Computed values

Al9LaY2 (No. 166) by DFT-r2SCAN → atomic volume 19.9 Å³ per atom
hcp Ar (P63/mmc), at 8 GPa by PBEsol+D3(BJ) → atomic volume 22.0 Å³ per atom
SZr (No. 129), +1% biaxial strain parallel to (001) by DFT-HSE06 → atomic volume 17.7 Å³ per atom; vs observed: unstrained SZr (P4/nmm): volume = 19.88 Å³/atom (diffraction)
BaLa2O3 (No. 164) by DFT-HSE06 → atomic volume 18.0 Å³ per atom
BSe (No. 42) by PET-MAD-S 1.6+D3(BJ) (machine-learned potential) → atomic volume 16.0 Å³ per atom
GaAl2BP4 (R3m), -1.2% biaxial strain in the (0001) plane by DFT-r2SCAN → atomic volume 18.0 Å³ per atom
Rb2Sb2STe3 (P1) by AM05 → atomic volume 41.3 Å³ per atom
GaAl2PSb2 (P3m1), +1.2% biaxial strain in the (0001) plane by PET-OMAD-S (machine-learned potential) → atomic volume 26.5 Å³ per atom
BaSrPdPtH8 (Cm) by optB88-vdW → atomic volume 13.4 Å³ per atom
ThSi2-type BaGe2 (No. 141) by WC → atomic volume 27.7 Å³ per atom; vs observed: volume = 27.76 Å³/atom (diffraction)
AlN (No. 225) by r²SCAN+D3(BJ) → atomic volume 8.2 Å³ per atom; vs observed: AlN (P63mc): volume = 10.43 Å³/atom (diffraction)
Mg2Se4TeZn3 (No. 160), under uniaxial strain of -3.6% in the [1-100] direction by r²SCAN+D3(BJ) → atomic volume 24.6 Å³ per atom
layered LiMoO2 (R-3m) by DFT-r2SCAN → atomic volume 8.9 Å³ per atom
OY3Zr (No. 221) by DFT (LDA) → atomic volume 20.9 Å³ per atom
La2Sr (No. 139) by DFT (LDA) → atomic volume 36.7 Å³ per atom
Cd2Zn3Te5 (I-4m2) by AM05 → atomic volume 31.5 Å³ per atom
BiK2S2Se2Y (No. 10) by PET-OMat-S (machine-learned potential) → atomic volume 28.8 Å³ per atom
Ag2CuMo2 (No. 107) by DFT-r2SCAN → atomic volume 15.2 Å³ per atom
Cu3Se2Tl (No. 12) by DFT-r2SCAN → atomic volume 19.7 Å³ per atom
BaMgOSr2 (No. 123) by DFT-r2SCAN → atomic volume 31.6 Å³ per atom
FrLuTe2 (No. 194) by PET-MAD-S 1.6+D3(BJ) (machine-learned potential) → atomic volume 37.9 Å³ per atom
B4PAs2Sb (R3m) by SevenNet-l3i5 (machine-learned potential) → atomic volume 14.3 Å³ per atom
CoNiSi2 (No. 26) by DFT-PBEsol → atomic volume 11.6 Å³ per atom
BiFeLa3 (No. 160), +2% biaxial strain parallel to (0001) by DFT-PBEsol → atomic volume 28.8 Å³ per atom
O3TiZn (No. 36) by PET-MAD-S 1.6 (machine-learned potential) → atomic volume 10.5 Å³ per atom
Au3Cu3Hf3Ti2Zr (No. 35), under uniaxial strain of -1.2% in the [001] direction by CHGNet 0.3.0 (machine-learned potential) → atomic volume 17.8 Å³ per atom
Ba3O2S7Sc2Zr (No. 12) by DFT-PBEsol → atomic volume 21.7 Å³ per atom
Al3AsNP (No. 44), at 2.5 GPa by DFT (LDA) → atomic volume 16.3 Å³ per atom
ordered Ga0.5Al0.5P (No. 156) by PET-OMAD-S (machine-learned potential) → atomic volume 20.3 Å³ per atom
WVS3Te (P3m1) by HSE06+D3(BJ) → atomic volume 18.0 Å³ per atom
Be5Co (No. 216) by DFT-HSE06 → atomic volume 7.9 Å³ per atom
BCoLaN (No. 129) by DFT-PBEsol → atomic volume 12.4 Å³ per atom